Mo8GdCa7Sr8Ba8O47N (space group P1) was studied in r2SCAN, where its theoretical bandgap energy equals 2.1 eV.
ordered Hf1.5Zr1.5O5Se (space group Pc) was studied in HSE06, where its theoretical bandgap energy equals 2.4 eV.
Within r²SCAN+D4, IrGaTe4 (space group P2/m) is found to have a theoretical bandgap energy of 0.0 eV.
Within r²SCAN+rVV10, VSbI2 (space group P-3m1) is found to have a theoretical bandgap energy of 1.5 eV.
Within HSE06, AlLiCs2As2 (space group Pmma) is found to have a theoretical bandgap energy of 0.4 eV.
Within HSE06, Ga5CoO9 (space group P-3) is found to have a theoretical bandgap energy of 4.4 eV.
magnesium metaphosphate (space group C2/c) was studied in HSE06, where its theoretical bandgap energy equals 7.7 eV.
Be3TeSe2 (space group P61) was studied in HSE06, where its theoretical bandgap energy equals 3.6 eV.
HgIn4Te7 (space group C2) was studied in r²SCAN+rVV10, where its theoretical bandgap energy equals 0.9 eV.
BAs (space group P63mc) was studied in HSE06, where its theoretical bandgap energy equals 1.9 eV. In experiments on BAs (zincblende, F-43m), the band gap is 1.82 eV.
Within HSE06, HfMgAc2Te6 (space group P21/c) is found to have a theoretical bandgap energy of 0.3 eV.
ordered In0.5Ga0.5S (space group Pmn21) was studied in DD-RSH-CAM with spin-orbit coupling, where its theoretical bandgap energy equals 2.6 eV.
Sc4TeS5 (space group C2) was studied in r²SCANh, where its theoretical bandgap energy equals 1.9 eV.
Within HSE06, SrCrF4 (space group I4/mcm) is found to have a theoretical bandgap energy of 4.3 eV.
Within HSE06, kesterite-type copper zinc silicon selenide is found to have a theoretical bandgap energy of 2.0 eV. Experiment gives Cu2ZnSiSe4 (wurtz-stannite, Pmn21) a band gap of 2.2 eV (indirect, E parallel to c, extrapolated to 0 K).
γ-aluminium oxyhydroxide (space group Cmc21) was studied in HSE06, where its theoretical bandgap energy equals 7.2 eV.
Cd2TeO5 (space group Cmcm) was studied in HSE06, where its theoretical bandgap energy equals 2.4 eV.
Within r²SCAN+rVV10, Ti15S28 (space group P-1) is found to have a theoretical bandgap energy of 0.0 eV.
CaPtSiO5 (space group P-1) was studied in HSE06, where its theoretical bandgap energy equals 2.5 eV.
wurtzite zinc sulphide was studied in DD-r²SCANH with spin-orbit coupling, where its theoretical bandgap energy equals 4.0 eV. In experiments on it, the band gap is 3.91 eV (2H, 2 K, gap at Gamma).
Within HSE06, Zn5Se4S (space group R3m) is found to have a theoretical bandgap energy of 2.5 eV. Measurements on ZnS0.2Se0.8 (P63mc) find a band gap of 2.84 eV (nanostructure, UV-vis absorption edge).
Within r²SCAN+rVV10, TaSrRb2O3N (space group Pc) is found to have a theoretical bandgap energy of 3.5 eV.
tetragonal yttrium oxyfluoride (space group P4/nmm) was studied in G0W0 with spin-orbit coupling, where its theoretical bandgap energy equals 7.3 eV. In the lab, YOF (R-3m) shows a band gap of 7.2 eV (powder).
Within r²SCAN+rVV10, SnPt2H2 (space group I4/mmm) is found to have a theoretical bandgap energy of 0.0 eV.
Within HSE06, Ti4Rb5O6F9 (space group C2/c) is found to have a theoretical bandgap energy of 4.5 eV.
Within HSE06, HgOS (space group R-3m) is found to have a theoretical bandgap energy of 2.9 eV.
Within HSE06, Ba5Mg19Ge12 (space group P-62m) is found to have a theoretical bandgap energy of 0.0 eV.
indium monosulfide (space group P-6m2) was studied in rev-vdW-DF2, where its theoretical bandgap energy equals 0.6 eV. As measured, InS (β, orthorhombic, Pnnm) has a band gap of 2.07 eV (indirect).
Ru2Ba5O9I2 (space group R3m) was studied in HSE06, where its theoretical bandgap energy equals 2.8 eV.
Within HSE06, HfZnBa2O5 (space group Imma) is found to have a theoretical bandgap energy of 3.7 eV.
KSbTe (space group P21/m) was studied in HSE06, where its theoretical bandgap energy equals 0.3 eV.
Within r²SCAN+U, BaLa2O4 (space group R-3m) is found to have a theoretical bandgap energy of 3.4 eV.